{"compound": "(110)-oriented tetragonal GaCd2CuTe4 surface", "space_group": "I-42m", "method": "HSE06, as a correction to r2SCAN+rVV10", "HSE06 ionisation potential (IP) [eV]": 5.42, "EA (HSE06) [eV]": 4.09}
{"compound": "rhombohedral Ir2Ge3", "space_group": "R-3c", "method": "r2SCAN, harmonic", "softest optical mode frequency at the Γ point (r2SCAN, negative for an unstable mode) [cm-1]": 31, "largest vibrational wavenumber at the Brillouin-zone centre (r2SCAN, LO shift omitted) [cm-1]": 280, "r2SCAN minimum phonon frequency ω_min over cell-doubling modes (< 0 if imaginary) [cm-1]": -82, "r2SCAN most negative phonon frequency (0 if no imaginary modes) [cm-1]": -82, "highest frequency in the r²SCAN phonon dispersion [cm-1]": 280}
{"compound": "tetragonal Pt4Hf", "space_group": "I4/m", "method": "r²SCAN", "volume [Å3/atom]": 16.1}
{"compound": "orthorhombic TiGe", "space_group": "Pnma", "method": "GGA-PBEsol", "volume [Å3/atom]": 15.6}
{"compound": "mullite-type Mn2YO5", "measured": "optical gap = 1.21 eV", "method": "r2SCAN+rVV10", "theoretical band gap E_g [eV]": 1.42}
{"compound": "(10-13)-oriented hexagonal ZrHf3N4 surface", "space_group": "P63/mmc", "method": "r²SCAN", "surface energy [J/m^2]": 2.12}
{"compound": "Ca16CN8F7", "space_group": "P-1", "method": "HSE", "E_f [eV per atom]": -1.75}
{"compound": "trigonal CeLi2P2", "space_group": "P-3m1", "method": "DD-r2SCANH with spin-orbit coupling", "DD-r²SCANH E_g(min. direct) − E_g(fundamental) [eV]": 0.10}
{"compound": "triclinic Nb2Cu3O8", "space_group": "P-1", "method": "r²SCAN", "volume [Å3/atom]": 11.5}
{"compound": "monoclinic VScO4", "space_group": "P2/c", "method": "r²SCAN", "magnetic moment [μB/atom]": 0.00}
{"compound": "tetragonal AlZn2AgSe4", "space_group": "I-42m", "method": "r²SCAN", "bulk modulus B_0 [GPa]": 63}
{"compound": "pyrochlore Y2Hf2O7", "space_group": "Fd-3m", "method": "a search for hops corrected in HSE06 (with a learned potential, which alone relaxed some or all structures)", "remark": "here with no correction for the supercell's size", "HSE06 migration barrier of interstitial Cu along the lowest-energy path [eV]": 1.196}
{"compound": "Bi5O2S5", "space_group": "C2/m", "system": "(10-1) surface", "method": "r²SCAN", "surface energy [J/m^2]": 0.19}
{"compound": "orthorhombic Ni5Ta", "space_group": "Cmmm", "method": "r2SCAN+rVV10", "volume [Å3/atom]": 11.4}
{"compound": "rhombohedral InY3O6", "space_group": "R-3", "measured": "Y1.5In0.5O3 (alloy, Ia-3): band gap = 4.7 eV (film, UV-vis transmission)", "method": "HSE", "theoretical smallest valence-to-conduction band separation at the same k-point [eV]": 5.39, "theoretical band gap with SOC [eV]": 5.21, "crystallographic density D_x [g cm⁻³]": 5.51, "signed distance to the hull of all other phases (positive above) [meV per atom]": 8}
{"compound": "rhombohedral Mo2VTi2", "space_group": "R-3m", "method": "r²SCAN", "remark": "38% if the elements aren't told apart", "fractional area of the dominant set of symmetry-equivalent faces on the Wulff polyhedron [%]": 22}
{"compound": "orthorhombic Au3Zr", "space_group": "Pmmn", "method": "r2SCAN+rVV10", "magnetic moment [μB/atom]": 0.00}
{"compound": "GaCr2C MAX phase", "space_group": "P63/mmc", "system": "non-spin-polarized", "method": "r²SCAN", "volume [Å3/atom]": 10.9}
{"compound": "B1 ScSb", "system": "non-spin-polarized", "measured": "ScSb (Fm-3m): cohesive energy = 4.01 eV per atom (heats of formation)", "method": "r2SCAN+rVV10", "crystallographic density D_x [g cm⁻³]": 5.50, "cohesive energy E_c [eV per atom]": 4.64, "D(E_F) [per eV per atom]": 0.146}
{"compound": "monoclinic Mg2Ba2P3", "space_group": "C2/m", "method": "r2SCAN+rVV10", "shear elastic modulus [GPa]": 35, "Young's modulus (Y) [GPa]": 85}
{"compound": "(111)-oriented L12 Al3Sc surface", "space_group": "Pm-3m", "method": "r²SCAN", "DFT-r2SCAN adsorption energy of atomic fluorine [eV]": -1.828}
{"compound": "orthorhombic Ga2MgGeN4", "space_group": "Pmn21", "method": "r²SCAN", "crystallographic density D_x [g cm⁻³]": 5.26, "signed distance to the hull of all other phases (positive above) [meV per atom]": 4, "cohesive energy E_c [eV per atom]": 4.49}
{"compound": "(11-2)-oriented rhombohedral Ag2Te2Se surface", "space_group": "R-3m", "method": "r2SCAN+rVV10", "surface energy [J/m^2]": 0.44}
{"compound": "fergusonite NbLuO4", "space_group": "C2/c", "measured": "static permittivity = 17.4 (ceramic, microwave frequency (GHz))", "method": "HSE", "low-frequency dielectric constant": 20.0}